DFT results

1. kesterite AgCuSe4SnZn: GW (G0W0 from HSE06) calculated VBM–CBM gap 0.79 eV; vs lab value: AgCuSe4SnZn (alloy, I-4): band gap = 1.12 eV (film)
2. MgNiO2 [P4/mmm]: DFT (r2SCAN) calculated VBM–CBM gap 0.84 eV
3. BiInO6SbSc [R3], at 2 gigapascals: GW (G0W0 from HSE06) calculated VBM–CBM gap 4.54 eV
4. Zr2FeIn [P4/mmm]: AM05 (remark: doubtful: it relaxed to a cell whose proportions differ from the given one's by over 8%) enthalpy of formation -0.25 eV/atom
5. MoSi2 [Cmcm]: HSEsol average volume per atom 13.2 A^3/atom; vs lab value: MoSi2 (I4/mmm): volume = 13.42 Å³/atom (diffraction)
6. AgInNi2Sb [P3m1], in the CoNi2InSb lattice: DFT-PBEsol product of resistivity and electron mean free path along the c direction 21.97 10⁻¹⁶ Ω m²
7. Al3BN2P2 [P-4m2], (001) biaxial strain, ε = +2.4%: HISS calculated VBM–CBM gap 1.83 eV
8. LiPt2Y [I4/mmm]: DFT-PBEsol lowest optical phonon frequency at Γ (imaginary shown as negative) 107.1 cm⁻¹